First-principles data

1. lutetium scandium iridium oxide (Lu4Sc2IrO12) (space group P1): HSE12s largest atomic spin magnetic moment 1.562 μB
2. Ba2CuO7Si2 (space group P-42_1m): r2SCAN largest atomic spin magnetic moment 0.700 μB
3. ClI3Mo (space group P6_3mc), on the lattice of HfClI3: rev-vdW-DF2 largest atomic spin magnetic moment 1.484 μB
4. CdMoF6 (space group R-3), on the lattice of MgMoF6: HSE06 largest atomic spin magnetic moment 1.286 μB
5. CoSb2O6 (space group P-31m): PBEsol+SOC largest atomic spin magnetic moment 2.609 μB, largest magnitude of the atomic orbital moment μ_L 0.165 μB [experiment: CoSb2O6 (P42/mnm): ordered moment 3.3 μB (powder, for Co, neutron diffraction)]
6. Zr2TiVS8 (space group P-3m1), at 1 GPa: LDA (VWN)+U largest atomic spin magnetic moment 1.200 μB
7. F6HoKNaRb (space group P4_2/mmc): HSE06 largest atomic spin magnetic moment 3.925 μB
8. cadmium manganese oxide (CdMnO3) (space group I4/mcm): HSE06 (remark: not the ground state) largest atomic spin magnetic moment 2.923 μB
9. Lu2TiNbO7 (space group Cm): r2SCAN largest atomic spin magnetic moment 0.470 μB
10. titanium vanadium oxide (TiVO4) (space group I4_1md): HSE06 largest atomic spin magnetic moment 0.993 μB
11. elpasolite Cl6Cs2KTb: r2SCAN50 largest atomic spin magnetic moment 6.001 μB
12. wolframite-type MoNiO4, +0.8% uniaxial strain along [010]: HSE06 largest atomic spin magnetic moment 1.733 μB, strain-induced change in total energy 0.302 meV atom⁻¹, uniaxial tensile stress (negative in compression) 1.315 GPa [experiment: unstrained MoNiO4 (C2/m): ordered moment 1.62 μB (for Ni, 1.5 K, neutron powder diffraction)]